Relaxed structures from a DFT study of S on Ge's site in Ge (Fd-3m)

They can include metastable forms, forms that only their symmetry keeps from distorting, and reference structures, such as a clean host or a free molecule. Many lattices were held, and may come from another functional.

A supercell with the defect (63 Ge and 1 S atoms, charge +2), relaxed in r2SCAN:
64
Lattice="0 0 11.3609 0 -11.3609 0 11.3609 0 0" pbc="T T T"
S 0.711 -10.651 0.709
Ge 6.39 -10.652 0.709
Ge 3.559 -7.803 0.749
Ge 9.223 -7.804 0.668
Ge 0.71 -4.971 0.709
Ge 6.391 -4.971 0.71
Ge 3.559 -2.14 0.669
Ge 9.223 -2.138 0.749
Ge 4.99 -9.229 2.132
Ge 2.133 -6.371 2.132
Ge 7.815 -6.395 2.142
Ge 10.648 -3.571 2.132
Ge 4.967 -3.548 2.142
Ge 7.79 -0.714 2.132
Ge 10.606 -9.185 2.174
Ge 2.177 -0.757 2.175
Ge 9.223 -10.692 3.556
Ge 3.559 -10.611 3.558
Ge 0.751 -7.803 3.558
Ge 6.392 -7.806 3.554
Ge 3.556 -4.97 3.555
Ge 9.225 -4.972 3.555
Ge 0.67 -2.139 3.557
Ge 6.389 -2.137 3.556
Ge 2.133 -9.229 4.99
Ge 7.814 -9.219 4.965
Ge 4.975 -6.387 4.973
Ge 10.639 -6.394 4.966
Ge 7.807 -3.555 4.974
Ge 2.143 -3.548 4.966
Ge 4.967 -0.723 4.967
Ge 10.648 -0.713 4.988
Ge 0.71 -10.652 6.39
Ge 6.391 -10.651 6.39
Ge 3.557 -7.805 6.391
Ge 9.224 -7.805 6.387
Ge 0.711 -4.971 6.39
Ge 6.391 -4.971 6.39
Ge 3.556 -2.137 6.389
Ge 9.225 -2.137 6.39
Ge 4.967 -9.219 7.813
Ge 10.648 -9.228 7.789
Ge 2.144 -6.395 7.813
Ge 7.807 -6.387 7.805
Ge 4.975 -3.555 7.806
Ge 10.639 -3.547 7.813
Ge 2.133 -0.713 7.79
Ge 7.815 -0.723 7.813
Ge 3.558 -10.691 9.222
Ge 9.223 -10.611 9.222
Ge 0.67 -7.803 9.221
Ge 6.389 -7.805 9.224
Ge 3.557 -4.972 9.224
Ge 9.225 -4.97 9.223
Ge 0.751 -2.138 9.222
Ge 6.392 -2.136 9.223
Ge 2.175 -9.186 10.605
Ge 7.79 -9.229 10.647
Ge 4.968 -6.394 10.638
Ge 10.648 -6.372 10.646
Ge 2.133 -3.571 10.647
Ge 7.815 -3.547 10.637
Ge 10.607 -0.755 10.605
Ge 4.99 -0.714 10.647

A supercell with the defect (215 Ge and 1 S atoms, charge +2), relaxed in r2SCAN:
216
Lattice="0 0 17.0413 0 -17.0413 0 17.0413 0 0" pbc="T T T"
S 0.711 -16.332 0.709
Ge 6.407 -16.332 0.709
Ge 12.056 -16.332 0.709
Ge 9.231 -13.489 0.709
Ge 14.904 -13.484 0.668
Ge 6.387 -10.656 0.714
Ge 12.076 -10.656 0.704
Ge 0.711 -10.636 0.709
Ge 3.554 -7.811 0.709
Ge 9.231 -7.811 0.709
Ge 14.909 -7.811 0.709
Ge 0.711 -4.986 0.709
Ge 6.387 -4.967 0.704
Ge 12.076 -4.967 0.714
Ge 3.559 -2.139 0.668
Ge 9.231 -2.134 0.709
Ge 3.559 -13.484 0.751
Ge 14.904 -2.139 0.751
Ge 4.998 -14.907 2.134
Ge 10.644 -14.908 2.133
Ge 7.813 -12.068 2.131
Ge 13.494 -12.074 2.144
Ge 2.133 -12.042 2.134
Ge 4.972 -9.226 2.131
Ge 10.653 -9.233 2.133
Ge 16.328 -9.223 2.133
Ge 2.132 -6.396 2.133
Ge 7.807 -6.387 2.132
Ge 13.488 -6.393 2.131
Ge 10.647 -3.552 2.131
Ge 16.328 -3.577 2.134
Ge 4.966 -3.546 2.144
Ge 7.817 -0.712 2.133
Ge 13.463 -0.712 2.134
Ge 16.286 -14.866 2.175
Ge 2.174 -0.754 2.175
Ge 12.066 -13.492 3.549
Ge 14.912 -10.646 3.549
Ge 3.55 -4.977 3.549
Ge 6.397 -2.13 3.549
Ge 14.904 -16.373 3.557
Ge 3.559 -16.291 3.557
Ge 9.231 -16.332 3.553
Ge 0.752 -13.484 3.557
Ge 6.402 -13.482 3.56
Ge 3.561 -10.64 3.56
Ge 9.232 -10.649 3.551
Ge 0.711 -7.811 3.553
Ge 6.394 -7.81 3.551
Ge 12.069 -7.812 3.551
Ge 9.231 -4.973 3.551
Ge 14.902 -4.982 3.56
Ge 0.669 -2.139 3.557
Ge 12.061 -2.141 3.56
Ge 2.133 -14.907 4.999
Ge 7.813 -14.91 4.974
Ge 13.494 -14.897 4.967
Ge 4.974 -12.066 4.976
Ge 10.649 -12.067 4.974
Ge 16.318 -12.074 4.967
Ge 2.13 -9.226 4.974
Ge 7.812 -9.228 4.973
Ge 13.487 -9.228 4.974
Ge 4.973 -6.391 4.974
Ge 10.648 -6.392 4.973
Ge 16.33 -6.393 4.974
Ge 7.811 -3.553 4.974
Ge 13.486 -3.554 4.976
Ge 2.143 -3.546 4.967
Ge 4.966 -0.722 4.967
Ge 10.647 -0.71 4.974
Ge 16.328 -0.712 4.999
Ge 0.711 -16.332 6.405
Ge 6.387 -16.327 6.386
Ge 12.076 -16.337 6.386
Ge 3.561 -13.482 6.401
Ge 9.232 -13.491 6.392
Ge 14.912 -13.492 6.396
Ge 0.716 -10.656 6.386
Ge 12.07 -10.65 6.391
Ge 6.395 -10.648 6.394
Ge 3.552 -7.81 6.392
Ge 9.231 -7.811 6.391
Ge 14.911 -7.812 6.392
Ge 0.706 -4.967 6.386
Ge 6.393 -4.973 6.391
Ge 12.068 -4.975 6.394
Ge 3.55 -2.13 6.396
Ge 9.231 -2.132 6.392
Ge 14.902 -2.141 6.401
Ge 4.972 -14.91 7.815
Ge 10.653 -14.909 7.808
Ge 16.328 -14.908 7.818
Ge 2.13 -12.068 7.815
Ge 7.812 -12.069 7.813
Ge 13.487 -12.067 7.813
Ge 4.971 -9.228 7.813
Ge 10.649 -9.229 7.812
Ge 16.329 -9.233 7.808
Ge 2.131 -6.387 7.808
Ge 7.811 -6.391 7.812
Ge 13.489 -6.392 7.813
Ge 4.973 -3.553 7.813
Ge 10.648 -3.551 7.813
Ge 16.33 -3.552 7.815
Ge 2.132 -0.712 7.818
Ge 7.807 -0.711 7.808
Ge 13.488 -0.71 7.815
Ge 3.554 -16.332 9.23
Ge 9.231 -16.332 9.23
Ge 14.909 -16.332 9.23
Ge 0.711 -13.489 9.23
Ge 6.394 -13.491 9.231
Ge 12.069 -13.491 9.229
Ge 3.552 -10.649 9.231
Ge 9.231 -10.65 9.23
Ge 14.911 -10.649 9.229
Ge 0.711 -7.811 9.23
Ge 6.393 -7.811 9.23
Ge 12.07 -7.811 9.23
Ge 3.552 -4.973 9.229
Ge 9.231 -4.973 9.23
Ge 14.911 -4.973 9.231
Ge 0.711 -2.134 9.23
Ge 6.394 -2.132 9.229
Ge 12.069 -2.132 9.231
Ge 2.132 -14.908 10.645
Ge 13.488 -14.91 10.648
Ge 4.973 -12.067 10.65
Ge 10.648 -12.069 10.65
Ge 16.33 -12.068 10.648
Ge 13.489 -9.228 10.65
Ge 4.971 -6.392 10.65
Ge 2.13 -3.552 10.648
Ge 7.812 -3.551 10.65
Ge 13.487 -3.553 10.65
Ge 4.972 -0.71 10.648
Ge 16.328 -0.712 10.645
Ge 7.807 -14.909 10.655
Ge 2.131 -9.233 10.655
Ge 7.811 -9.229 10.65
Ge 10.649 -6.391 10.65
Ge 16.329 -6.387 10.655
Ge 10.653 -0.711 10.655
Ge 0.711 -16.332 12.055
Ge 6.387 -16.337 12.075
Ge 12.076 -16.327 12.075
Ge 3.55 -13.492 12.064
Ge 9.231 -13.491 12.068
Ge 14.902 -13.482 12.059
Ge 0.706 -10.656 12.075
Ge 6.393 -10.65 12.069
Ge 12.068 -10.648 12.067
Ge 3.552 -7.812 12.068
Ge 9.231 -7.811 12.069
Ge 14.911 -7.81 12.068
Ge 0.716 -4.967 12.075
Ge 6.395 -4.975 12.067
Ge 12.07 -4.973 12.069
Ge 3.561 -2.141 12.059
Ge 9.232 -2.132 12.068
Ge 14.912 -2.13 12.064
Ge 4.966 -14.897 13.496
Ge 10.647 -14.91 13.489
Ge 16.328 -14.907 13.464
Ge 2.143 -12.074 13.496
Ge 7.811 -12.067 13.489
Ge 13.486 -12.066 13.487
Ge 4.973 -9.228 13.489
Ge 10.648 -9.228 13.49
Ge 16.33 -9.226 13.489
Ge 2.13 -6.393 13.489
Ge 7.812 -6.392 13.49
Ge 13.487 -6.391 13.489
Ge 4.974 -3.554 13.487
Ge 10.649 -3.553 13.489
Ge 16.318 -3.546 13.496
Ge 2.133 -0.712 13.464
Ge 7.813 -0.71 13.489
Ge 13.494 -0.722 13.496
Ge 3.559 -16.373 14.903
Ge 9.231 -16.332 14.907
Ge 14.904 -16.291 14.903
Ge 0.669 -13.484 14.903
Ge 6.397 -13.492 14.911
Ge 12.061 -13.482 14.9
Ge 3.55 -10.646 14.911
Ge 9.231 -10.649 14.909
Ge 14.902 -10.64 14.9
Ge 0.711 -7.811 14.907
Ge 6.394 -7.812 14.909
Ge 12.069 -7.81 14.909
Ge 3.561 -4.982 14.9
Ge 9.232 -4.973 14.909
Ge 14.912 -4.977 14.911
Ge 0.752 -2.139 14.903
Ge 6.402 -2.141 14.9
Ge 12.066 -2.13 14.911
Ge 2.174 -14.866 16.287
Ge 7.817 -14.908 16.33
Ge 13.463 -14.907 16.329
Ge 4.966 -12.074 16.319
Ge 10.647 -12.068 16.332
Ge 16.328 -12.042 16.329
Ge 2.132 -9.223 16.33
Ge 7.807 -9.233 16.33
Ge 13.488 -9.226 16.332
Ge 4.972 -6.393 16.332
Ge 10.653 -6.387 16.33
Ge 16.328 -6.396 16.33
Ge 2.133 -3.577 16.329
Ge 7.813 -3.552 16.332
Ge 13.494 -3.546 16.319
Ge 16.286 -0.754 16.287
Ge 4.998 -0.712 16.329
Ge 10.644 -0.712 16.33

A supercell with the defect (63 Ge and 1 S atoms, charge +2), relaxed in HSE06 with r2SCAN's correction to the forces for the k-mesh:
64
Lattice="0 0 11.3504 0 -11.3504 0 11.3504 0 0" pbc="T T T"
S 0.714 -10.645 0.705
Ge 6.385 -10.642 0.709
Ge 9.216 -7.797 0.667
Ge 0.71 -4.967 0.709
Ge 6.386 -4.967 0.709
Ge 3.556 -2.137 0.668
Ge 9.215 -2.137 0.75
Ge 3.556 -7.796 0.751
Ge 4.986 -9.219 2.132
Ge 2.13 -6.363 2.133
Ge 7.807 -6.389 2.14
Ge 10.637 -3.567 2.132
Ge 4.961 -3.542 2.141
Ge 7.782 -0.712 2.132
Ge 10.6 -9.181 2.169
Ge 2.168 -0.749 2.17
Ge 9.216 -10.683 3.553
Ge 3.555 -10.6 3.554
Ge 0.751 -7.797 3.554
Ge 6.387 -7.798 3.552
Ge 3.554 -4.965 3.552
Ge 9.217 -4.969 3.552
Ge 0.668 -2.137 3.554
Ge 6.383 -2.135 3.552
Ge 2.13 -9.218 4.988
Ge 7.807 -9.21 4.962
Ge 4.969 -6.379 4.971
Ge 10.629 -6.388 4.962
Ge 7.798 -3.551 4.97
Ge 2.139 -3.542 4.963
Ge 4.961 -0.72 4.963
Ge 10.637 -0.711 4.987
Ge 0.71 -10.642 6.384
Ge 6.386 -10.641 6.384
Ge 3.554 -7.798 6.385
Ge 9.217 -7.798 6.382
Ge 0.709 -4.966 6.384
Ge 6.385 -4.966 6.384
Ge 3.553 -2.135 6.383
Ge 9.216 -2.136 6.385
Ge 4.961 -9.209 7.808
Ge 10.637 -9.218 7.784
Ge 2.139 -6.388 7.808
Ge 7.798 -6.38 7.8
Ge 4.969 -3.55 7.8
Ge 10.628 -3.542 7.808
Ge 2.13 -0.711 7.784
Ge 7.806 -0.721 7.808
Ge 3.556 -10.683 9.213
Ge 9.215 -10.6 9.213
Ge 0.669 -7.797 9.214
Ge 6.383 -7.798 9.215
Ge 3.553 -4.968 9.215
Ge 9.217 -4.965 9.215
Ge 0.75 -2.137 9.213
Ge 6.387 -2.135 9.215
Ge 2.169 -9.181 10.601
Ge 7.782 -9.219 10.639
Ge 4.961 -6.388 10.63
Ge 10.637 -6.364 10.639
Ge 2.13 -3.566 10.639
Ge 7.807 -3.542 10.63
Ge 4.985 -0.712 10.639
Ge 10.6 -0.749 10.601

A supercell with the defect (63 Ge and 1 S atoms, charge +2), relaxed in PBEsol with r2SCAN's correction to the forces for the k-mesh:
64
Lattice="0 0 11.4023 0 -11.4023 0 11.4023 0 0" pbc="T T T"
S 0.713 -10.69 0.712
Ge 6.414 -10.69 0.712
Ge 9.26 -7.834 0.669
Ge 0.714 -4.988 0.712
Ge 6.414 -4.99 0.712
Ge 3.57 -2.145 0.671
Ge 3.57 -7.834 0.754
Ge 9.258 -2.145 0.753
Ge 5.009 -9.26 2.143
Ge 2.14 -6.391 2.141
Ge 10.685 -3.583 2.142
Ge 7.817 -0.715 2.142
Ge 10.653 -9.228 2.174
Ge 7.844 -6.418 2.151
Ge 4.982 -3.557 2.152
Ge 2.174 -0.749 2.177
Ge 9.26 -10.733 3.568
Ge 3.57 -10.649 3.569
Ge 0.755 -7.835 3.568
Ge 6.417 -7.834 3.569
Ge 3.57 -4.988 3.569
Ge 9.259 -4.992 3.568
Ge 0.671 -2.145 3.569
Ge 6.413 -2.145 3.569
Ge 2.14 -9.261 5.011
Ge 7.843 -9.251 4.984
Ge 4.992 -6.409 4.993
Ge 10.677 -6.419 4.984
Ge 2.15 -3.557 4.984
Ge 7.834 -3.567 4.993
Ge 4.982 -0.725 4.984
Ge 10.686 -0.714 5.012
Ge 0.713 -10.69 6.415
Ge 6.414 -10.691 6.413
Ge 3.57 -7.834 6.414
Ge 9.259 -7.834 6.411
Ge 0.714 -4.989 6.413
Ge 6.415 -4.99 6.413
Ge 3.571 -2.145 6.411
Ge 9.259 -2.145 6.414
Ge 4.982 -9.25 7.845
Ge 10.685 -9.259 7.819
Ge 2.15 -6.418 7.845
Ge 7.834 -6.409 7.836
Ge 4.992 -3.567 7.836
Ge 10.676 -3.557 7.845
Ge 2.141 -0.715 7.819
Ge 7.843 -0.725 7.845
Ge 3.571 -10.731 9.257
Ge 9.258 -10.649 9.257
Ge 0.671 -7.833 9.257
Ge 6.413 -7.834 9.258
Ge 3.57 -4.991 9.257
Ge 9.259 -4.988 9.257
Ge 0.755 -2.145 9.257
Ge 6.417 -2.145 9.257
Ge 7.816 -9.261 10.688
Ge 2.174 -9.225 10.653
Ge 4.982 -6.419 10.678
Ge 10.686 -6.391 10.688
Ge 2.141 -3.583 10.687
Ge 7.843 -3.558 10.678
Ge 10.65 -0.75 10.652
Ge 5.009 -0.715 10.687
